Computed values

formula, space group, system, functional, remark, result, measured
Cs2MgH2F2, I4/mmm, "+3% uniaxial strain along [001], other dimensions held", DFT (PBEsol), -, mean distance to the nearest neighbour 2.296 Å; shortest distance from Mg to its first shell of neighbours 1.965 Å; longest distance from Mg to its first shell of neighbours 2.104 Å, -
tetragonal Ba2TiSnO6, #123, pressurized to 16 GPa, CHGNet 0.3.0+D3(BJ) (machine-learned potential), -, volume 13 Å³/atom, -
orthorhombic LiScSTe, #25, (001) in-plane biaxial strain of -3%, PET-OMat-S (machine-learned potential), without LO-TO splitting, top optical phonon 425 cm-1, -
Si8C7Ge, P3m1, -, rev-vdW-DF2, -, lattice constant a 3.067 Å; lattice constant c 23.42 Å; density 3.320 g/cm³; mean distance to the nearest neighbour 1.923 Å; shortest distance from Ge to its first shell of neighbours 2.505 Å; longest distance from Ge to its first shell of neighbours 2.505 Å, -
β-silicon nitride, -, -, WC, -, volume 11 Å³/atom, "volume 10.39 Å³/atom (150 K, diffraction)"
cubic Ca3Pb, #221, -, AM05, -, theoretical band gap 0.0 eV, -
rhombohedral ordered Pb3P0.5As1.5, #166, (0001) in-plane biaxial strain of +1.5%, LAK, "doubtful: the k-mesh, or the interpolation on it, may be too coarse", density of states at the Fermi level 0.091 states/eV per atom, -
monoclinic AlTaO4 (aluminium tantalate), #4, -, mBJ, doubtful, hole mass (harmonic mean over directions) 2.683 m_e, -
α-quartz SiO2, P3221, -1.2% uniaxial strain along [0001], PBE+D3, -, "energy relative to the unstrained cell 0.604 meV/atom; uniaxial stress, positive in tension -1.285 GPa", -
tetragonal ordered Sn0.25Si0.75, #115, (001) in-plane biaxial strain of -1.5%, DFT (PBE), -, "energy relative to the unstrained cell 4.467 meV/atom; mean in-plane stress, positive in tension -2.024 GPa", -
trigonal In2NAs, #156, -, vdW-DF, -, volume 24 Å³/atom, -
monoclinic PbGe3Se4, #6, (001) in-plane biaxial strain of -1.5%, DFT-LDA, doubtful: the gap is so narrow that the bands may be inverted, mean electron mass 0.18 m_e, -
zinc-blende gallium antimonide, -, uniaxial strain ∥ [111]: +3%, PET-OMAD-S (machine-learned potential), without LO-TO splitting, top optical phonon 211 cm-1, "GaSb (F-43m): highest zone-centre phonon 226 cm⁻¹ (by Raman scattering, on a bulk sample)"
Cd6HgSeTe6, Cm, -, r2SCAN meta-GGA, -, energy of formation -0.5 eV/atom, -
trigonal CdZn5SeTe5, #156, -, HSE06@PBE, -, theoretical smallest direct gap 1.213 eV, -
cubic Ni2AgSn, #225, -, DFT (PBE), -, density of states at the Fermi level 0.580 states/eV per atom; mean Fermi velocity 6.091 10⁵ m/s, -
hexagonal W2AlN, #194, at the lattice parameters of Ti2AlN, DFT (PBE), -, density of states at the Fermi level 0.824 states/eV per atom, -
orthorhombic InSn5, #22, (001) in-plane biaxial strain of +1%, DFT-LDA, -, theoretical band gap 0.0 eV, -
orthorhombic Be3PBi, #25, -, PET-OMat-S (machine-learned potential), without LO-TO splitting, top optical phonon 475 cm-1, -
monoclinic MnVNP, #9, (001) in-plane biaxial strain of -1.6%, MACE-MPA-0 (machine-learned potential), -, volume 11 Å³/atom, -
rhombohedral ZrSiC2, #160, uniaxial strain ∥ [0001]: +2.25%, r2SCAN meta-GGA, doubtful, mean electronic relative permittivity 12.69; long-wavelength refractive index (mean over directions) 3.562, -
Pb2ZrTiO6, I4mm, -, DFT (PBE), -, theoretical smallest direct gap 2.559 eV, -
monoclinic ordered CaBr1.5Cl0.5, #6, "+2.4% [001] uniaxial strain, lateral dimensions fixed", optB86b-vdW, -, theoretical band gap 4.5 eV, -
tetragonal HfCrC2, #123, -, DFT (PBE), not the ground state; doubtful: the cell isn't fully relaxed, energy of formation -0.2 eV/atom, -
La3TiAl2O9, Cmmm, -, DFT (PBEsol), doubtful, largest spin moment on one atom 0.615 μB, -
cubic CsRbSnI6, #216, -, MACE-MPA-0 (machine-learned potential), -, energy of formation -1.1 eV/atom, -
trigonal Pt2Co3Ge2Si3, #156, -, SevenNet-0 (machine-learned potential), without LO-TO splitting, top optical phonon 344 cm-1, -
Cu, Fm-3m, -, PBE+D3, -, bulk modulus 164 GPa, bulk modulus 137 GPa
Sn2SSe3, P-3m1, +2% uniaxial strain along [1-100], r2SCAN+D3(BJ), -, theoretical smallest direct gap 1.167 eV, -
orthorhombic BaSr2Sn3O9, #65, -, MACE-MPA-0 (machine-learned potential), -, volume 14 Å³/atom, -
VTaO4, Cmc21, -, CHGNet 0.3.0 (machine-learned potential), without LO-TO splitting, top optical phonon 921 cm-1, -
trigonal Mg3SSeTe, #156, -, WC, -, hole mass (harmonic mean over directions) 0.460 m_e, -